DFT results

crystal	symmetry	system	functional	remark	result	observed
two-atom system of uncharged P and K in free space	-	head-on approach along the lowest potential curve found, at the stated c.m. energy	scalar-relativistic LDA	not checked against measurements	turning-point distance for a collision energy of 1000 eV 0.436 Å; turning-point distance for a collision energy of 3000 eV 0.2755 Å	-
glassy InGaZnO$_{4}$	-	O atom (bonded to 3 In; 3.11 Å from the defect) (the lower in coupling of 2 such) at an O vacancy holding one H (charge -1; as H on metal; the missing O was bonded to 1 In, 1 Ga and 1 Zn; nearest metals In at 1.5 Å, Ga at 1.6 Å, Ga at 2.6 Å, Ga at 3.5 Å and Ga at 3.6 Å)	DFT-r2SCAN	such values missed their lab check; a learned potential made the glass; the structure isn't a minimum in HSE06; metals trap two of the electrons, and in HSE06 such forms are almost never as stable as charge +1	oxygen-17 quadrupolar coupling C_Q 4.87 MHz; EFG asymmetry parameter η 0.35	-
a-HfO$_{2}$ functionalized with OH at 6.7 groups/nm²	-	Cl atom (bonded to Si; accepting an H bond from O; one of 3 alike) of intact adsorbed SiCl4, adsorption density 0.84 nm⁻²	r2SCAN+rVV10	one small patch, and a learned potential made the glass; at best metastable, as a reacted form is lower	length of the Cl–Si bond 2.22 Å; length of the hydrogen bond accepted from oxygen, measured between H and the acceptor 2.18 Å; height along the surface normal, measured from the adsorbate-free slab's topmost heavy atom 0.3 Å	-
Sr$_{3}$Hg$_{2}$	P4/mbm	geometry optimized at the r²SCAN level	DFT-HSE06	a lower, magnetic state may exist	ρ₀λ product along a (constant mean free path approximation) 26.4 ×10⁻¹⁶ Ω m²; c-axis ρ₀λ figure of merit in the constant-mean-free-path approximation 17.5 ×10⁻¹⁶ Ω m²; product of bulk resistivity and electron mean free path ρ$_{0λ}$ (constant λ, conductivity averaged over directions) 22.6 ×10⁻¹⁶ Ω m²	-
the reaction Ti(NH3)F3* → Ti(NH2)F3* + H* on N/Ti-terminated TiN(100)	-	-	RPBE//rev-vdW-DF2	-	forward activation barrier from the adsorbed reactant 0.71 eV	-
Si(111) with a monolayer of H (one on each outermost Si atom)	-	etch step (*Si)Ge(OH)3 + HCl(g) → *SiH + GeCl(OH)3(g) (HCl breaking the last Ge-Si back bond), 1.15 nm² supercell	r2SCAN+rVV10	not checked against measurements	adsorption energy of the pre-reaction complex (negative if exothermic) -0.46 eV; E$_{rxn}$ (non-interacting products minus non-interacting reactants) -0.11 eV; ΔE (separated reactants → adsorbed products) -0.40 eV; E$_{des}$ of the gaseous product 0.29 eV	-
the gas-phase dissociative ionization e⁻ + RuOCl → RuO⁺ + Cl + 2 e⁻	-	-	PBE0-D3(BJ)//ωB97X-D3(BJ)	not checked against measurements; a ground state's spin is unsure	thermochemical threshold at 0 K 12.41 eV	-
ionization equilibrium MoO$_{2}$Cl(OH)(H$_{2}$O)$_{2}$ ⇄ H⁺ + MoO$_{3}$Cl⁻ + 2 H$_{2}$O in aqueous medium	-	-	ωB97M-V/SMD//B3LYP-D4 with 12 explicit outer waters	this method missed its lab check; the method's mean absolute error on like measurements is 1.6 log units	dissociation constant (pKa, 25 °C) 5.4; standard Gibbs energy of reaction (Δ$_{r}$G°) at 25 °C 31.0 kJ/mol	-
β-trisilicon tetranitride	P6$_{3}$/m	$\mathrm{C_{Si}}$-$\mathrm{H_{i}}$ associate, minimum-energy configuration at every charge state	DFT-r2SCAN	not checked against measurements	(−1/−3) level relative to the valence band maximum 3.92 eV; pressure dependence of the (-1/-3) level above E$_{V}$, d(E$_{T}$ − E$_{V}$)/dP 27 meV/GPa; pressure derivative of the (-1/-3) level depth below the conduction-band minimum -13 meV/GPa	-
wolfram	Im$\bar{3}$m	under (123)[$\bar{1}$$\bar{1}$1] shear, all other stress components relaxed	RPBE	not checked against measurements	critical engineering shear strain at the stress peak 17.5 %	-
molybdenum monophosphide	P$\bar{6}$m2	unsupported (10$\bar{1}$0) film with a thickness of 3.08 nm, made, [1$\bar{2}$10] transport at 300 K, 22 atomic planes, top and bottom surfaces differ, upper one terminated by P	PBEsol + non-self-consistent spin-orbit coupling on rescaled r2SCAN geometries	not checked against measurements	ballistic conductance per unit width at E − E$_{F}$ = -0.2 eV 23.9 G₀/nm; ballistic conductance per unit width at E − E$_{F}$ = -0.1 eV 22.0 G₀/nm; ballistic conductance per unit width at E − E$_{F}$ = +0.1 eV 21.9 G₀/nm; ballistic conductance per unit width at E − E$_{F}$ = +0.2 eV 21.9 G₀/nm	-
C vacancy near the interface of SiO2 on 4H-SiC(11-20)	-	on the 4H-SiC side, 3.8 Å from interface 2, site with 4 Si nearest neighbors	DFT-HSE06	one site in one model; a nearby site is lower; a lower state of another sort isn't counted; includes a wider rearrangement of the stack; this method missed its lab check	effective correlation energy U (negative for negative-U behavior), charge state +1 -0.52 eV; effective correlation energy U (negative for negative-U behavior), charge state 0 2.07 eV	-
amorphous carbon-doped silicon oxide (SiCOH) with a methyl/Si molar ratio of unity (represented by Si$_{22}$C$_{22}$O$_{33}$H$_{66}$)	-	reaction Si-CH3 + HF → Si-F + CH4 of one molecule with one Si-CH3 bond, scission of one 1.85 Å bond chosen for its low-lying transition state, with 2 O and 2 C around the attacked silicon and 3 H and 1 Si around the leaving carbon, whose other bonds lie 111°, 111° and 113° from it	PBE0-D3(BJ) on r2SCAN+rVV10 geometries	the same calculation in r2SCAN+rVV10 missed its lab check on reaction energies; the glass is a bond-switching model	E$_{products}$ − E$_{reactants}$ (free molecule and empty glass as reactants, byproduct removed to the gas phase) -1.49 eV	-
Ti(C2H4)Br3 adsorbed on Al-terminated Al3Ti(110)	-	-	rev-vdW-DF2	this method missed its lab check	formation energy relative to Ti(s), HBr(g), CH$_{4}$(g) and H$_{2}$(g) -4.01 eV	-
wurtzite zinc(II) oxide	-	averaged over crystallographic directions	HSE06 (partly with r2SCAN force constants) + Boltzmann transport (3- and 4-phonon and isotope scattering)	not checked against measurements	phononic thermal conductivity k$_{ph}$ at 200 K 94.1 W/mK; phononic thermal conductivity k$_{ph}$ at 300 K 54.1 W/mK; phononic thermal conductivity k$_{ph}$ at 400 K 37.0 W/mK; phononic thermal conductivity k$_{ph}$ at 600 K 21.9 W/mK	thermal conductivity = 54 W/(m K) (300 K, handbook value)
corundum (aluminium oxide)	-	$\mathrm{K_{Al}}$ defect, each chemical potential set to the energy per atom of the pure element	rev-vdW-DF2 with HSE06 band edges	not converged with the cell's size; not checked against measurements	defect formation energy at mid-gap 7.88 eV; preferred defect charge q with the electron chemical potential at mid-gap -2 e	-
a-InGaZnO (In:Ga:Zn = 1:1:2)	-	O atom (bonded to 1 In, 2 Ga and 1 Zn at 1.87 to 2.22 Å), defect-free quenched configuration #3	DFT-r2SCAN	such values missed their lab check; a learned potential made the glass; the sign means little, as η is near 1	oxygen-17 quadrupolar coupling C_Q -2.24 MHz; EFG asymmetry parameter η 0.93	-
interstitial chlorine in amorphous indium gallium zinc oxide (In:Ga:Zn = 5:1:6)	-	at a site where it rests at charge -1 as a chloride ion, with Cl bonded to Ga at 2.56 Å, Zn at 2.61 Å, Zn at 2.75 Å, In at 2.87 Å, In at 2.97 Å, Fermi level at the conduction band minimum, against ½Cl2	HSE06 (relaxed in HSE06)	a learned potential made the glass; not checked against measurements; one site in one model	formation energy in charge state -1 -0.62 eV	-
anatase TiO2 with 1 In for Ti and 1 Ta for Ti in 8 formula units	-	lowest arrangement found, stress-free, space group P-42m, the ideal anatase cell's axes a ≤ b	DFT (LDA)	the same calculation in PBEsol on the r2SCAN+rVV10 structure missed its lab check; its symmetry isn't settled	high-frequency dielectric constant along a 6.27; ε^∞_bb 6.27; cc component of the high-frequency dielectric tensor ε$_{∞}$ 5.68	-
the gas-phase ion-pair formation e⁻ + AgCl(CO) → Ag(CO)⁺ + Cl⁻ + e⁻	-	-	ωB97M-V//ωB97X-D3(BJ)	not checked against measurements	thermochemical threshold at 0 K 7.00 eV	-
pristine Mo(110)	-	tricarbonyl(cycloheptatriene)molybdenum adsorbed on a full inhibitor layer of butylphosphonic acid (bound by BuPO3H2 → PC4H10O3* + ½ H2; 5.9 per nm²), 1.54 nm² supercell, gas pressure 10 Pa	transition-state theory on optB88-vdW//r2SCAN+rVV10	not checked against measurements; with estimated vibrations	log10 θ$_{eq}$ of the intact molecule at 250 °C, neglecting reactions -8.8	-
clean Ge(001)-2×1	-	reaction Si2H6(g) → Si2H5* + H* (dissociative adsorption; Si2H5 goes to the Ge atom and H to the Ga atom) at the two atoms of one dimer (bare Ge and bare Ga), 2.56 nm² cell	HSE06-D3(BJ)//r2SCAN+rVV10	r2SCAN+rVV10 missed its lab check on barriers	barrier height referenced to the adsorbed state 0.73 eV; saddle-point energy relative to the separated reactants 0.00 eV; barrier for the reverse reaction 1.35 eV; overall activation energy, largest rise from any state to a later one 0.73 eV	-
gas-phase reaction SF6 → SF5 + F	-	-	PBE0-D3(BJ)	-	S-F bond length to the leaving ligand in the reactant 1.566 Å; total bond order to the leaving ligand (Wiberg-Mayer analysis) 0.63; relaxed bond stiffness (inverse compliance) of the bond being cleaved 482 N/m; sum of Bader atomic charges over the leaving ligand in the reactant -0.69 e; vertical electronic dissociation energy (unrelaxed fragments) 429 kJ/mol	-
tetragonal P42/nmc HfO$_{2}$ with Ba substituting 3.12% of the cation sites and charge-compensating vacancies on 1.56% of the O sites	-	polar-phase (111) in-plane lattice, ε$_{∥}$ = 0%, this phase in its lowest-energy epitaxial orientation, single quasirandom Hf$_{31}$BaO$_{63}$ supercell	r2SCAN+rVV10	this method missed its lab check; the tetragonal cell is distorted, and is tetragonal only on average	energy relative to the polar orthorhombic Pca2_1 film 51.1 meV per formula unit	-